First-principles data

DFT (r2SCAN) gives ordered GaP₀.₅As₀.₅ [Cm, #8] (under biaxial strain of +2% in the (010) plane) (remark: without LO-TO splitting) a top zone-centre optical mode of 351 cm-1. hybrid DFT (HSE06) gives Pb2AlBiO6 [Fm-3m] (on the lattice of Ba2AlBiO6) a calculated lowest direct bandgap of 1.352 eV. r²SCAN+D3(BJ) predicts that HgN₃ [P2₁/c, #14] has a volume per atom of 16.1 Å³ per atom. HISS gives Y₂FeNiGe₄ [Amm2, #38] a calculated VBM–CBM gap of 0.00 eV. rev-vdW-DF2 predicts that Ti₃Ni₂Ga₃ [P6̄2m, #189] has a density of states within about 0.2 eV of the Fermi energy of 0.809 states/eV per atom. hybrid DFT (HSE06) gives ScPtCo₂ [P4/mmm, #123] a magnetic moment of 0.72 μ_B/atom. rMS-RPBEl gives ZrPd₆Bi [P4/mmm, #123] a density of states within about 0.2 eV of the Fermi energy of 0.412 states/eV per atom. hybrid DFT (HSE06) gives B₇Bi₃As₂Sb₂ [R3m, #160] a calculated VBM–CBM gap of 0.86 eV. HSE06+D3 predicts that C₁₈Cl₁₂ [C2/c, #15] has a calculated VBM–CBM gap of 2.82 eV. DFT (r2SCAN) predicts that MgPd₃Cu₂ [P3̄m1, #164] has a calculated VBM–CBM gap of 0.00 eV. evGW0@r²SCAN gives SnAsS₃ [C2/m, #12] (remark: doubtful) a 589 nm extinction coefficient of 0.000 and a real part of the complex refractive index at 193 nm of 1.740. mBEEF predicts that LaCdIn2Al4 [P4/mmm] (+3% uniaxial strain along [110], other dimensions held) has a density of states within about 0.2 eV of the Fermi energy of 0.355 states/eV per atom, a strain energy of 4.400 meV atom⁻¹ and a σ (uniaxial, tension positive) of 2.148 GPa. DFT-PBEsol predicts that Fe₃Cu₂Co₂ [C2/m, #12] has a formation energy of 0.12 eV per atom. DFT (r2SCAN) gives SiO2 [P212121] (+0.5% biaxial strain in the (001) plane) an average electron effective mass of 0.54 m_0. In experiments on SiO2 (amorphous), the electron mass is 0.5 m_e (film, tunnelling effective mass, thermally grown thin oxide, Fowler-Nordheim tunnelling). hybrid DFT (HSE06) gives MnCo₂Ga₃ [P4/mmm, #123] (same cell size and shape as MnCo₂Al₃) a density of states within about 0.2 eV of the Fermi energy of 0.232 states/eV per atom, a spin polarization P close to the Fermi level of -13.34 % and a largest atomic spin magnetic moment of 4.215 Bohr magnetons. hybrid DFT (HSE06) predicts that Cr2PdB2 [Immm] (remark: not the ground state; doubtful: it includes the strain energy of another functional's geometry) has a formation energy of 0.30 eV per atom. SevenNet-l3i5 (machine-learned potential) predicts that TaRuCu₄ [F4̄3m, #216] has a lowest zone-centre optic mode frequency (negative when imaginary) of 80.87 cm-1. PBEsol+DMFT predicts that SrNiMnGe2 [I-4m2] has a largest lasting magnetic moment of any d shell in the paramagnetic regime of 2.462 Bohr magnetons and a highest instantaneous on-site magnetic moment of the d electrons of 2.943 Bohr magnetons. EAM (force field) gives B2 TiCo [Pm-3m] a B_0 of 129 GPa. Measurements on it find a bulk modulus of 154 GPa. SevenNet-0 (machine-learned potential) predicts that Ba₂Cu₂Cd₂S₅ [C2/m, #12] has a B_0 of 38 GPa. MACE-MPA-0 (machine-learned potential) gives Cu2GaAlS4 [C2] a ΔE vs. I4̄2m order of -15.19 meV atom⁻¹. hybrid DFT (HSE06) predicts that YAlCu₂O₂Se₂ [P4mm, #99] (same cell size and shape as YScCu₂O₂Se₂) (remark: doubtful) has a calculated VBM–CBM gap of 0.41 eV. DFT (r2SCAN) predicts that Y3AsS [P21/m] has a D_calc of 4.908 g/cc, a mean distance to the closest neighbouring atom of 2.774 Å, a unit cell dimension a of 7.892 Å, a b-axis lattice constant of 3.914 Å, a lattice constant c of 8.332 Å and a lattice angle β of the conventional cell of 100.8 °. hybrid DFT (HSE06) gives ordered SrZr₀.₅Hf₀.₅O₃ [C2/m, #12] (remark: doubtful) a hole effective mass (harmonic mean over directions) of 2.062 m_0. hybrid DFT (HSE06) gives Ba2CaO3 [P-3m1] a calculated VBM–CBM gap of 3.70 eV. DFT (LDA) predicts that L12 Fe₃Ga has a magnetic moment of 1.69 μ_B/atom. DFT (r2SCAN) predicts that ordered Hg₀.₅Zn₀.₅S₀.₂₅Te₀.₇₅ [Pmmm, #47] (same cell size and shape as Hg₂Sn₂STe₃) has a density of states within about 0.2 eV of the Fermi energy of 0.371 states/eV per atom. rev-vdW-DF2 predicts that Sc2CuGeO5 [P3m1] has a density of states within about 0.2 eV of the Fermi energy of 0.447 states/eV per atom, a spin polarization P close to the Fermi level of -6.04 % and a largest atomic spin magnetic moment of 0.221 Bohr magnetons. OFR2 gives LaNi₄Ag [F4̄3m, #216] a volume per atom of 14.4 Å³ per atom. DD-r²SCANH predicts that BaCaSbBr [R3̄m, #166] has a calculated VBM–CBM gap of 3.13 eV. DFT-PBEsol predicts that TiPtGe [P4/nmm, #129] (under biaxial strain of +1.5% in the (001) plane) has a density of states within about 0.2 eV of the Fermi energy of 0.361 states/eV per atom, a strain energy of 5.393 meV atom⁻¹ and a half-trace of the in-plane stress tensor (compression negative) of 3.184 GPa. DFT (LDA) gives wurtzite InN [P63mc] (+1.5% biaxial strain in the (0001) plane) (remark: without LO-TO splitting) a top zone-centre optical mode of 566 cm-1. In the lab, InN (F-43m) shows a highest zone-centre phonon of 457 cm⁻¹ (film, Raman scattering).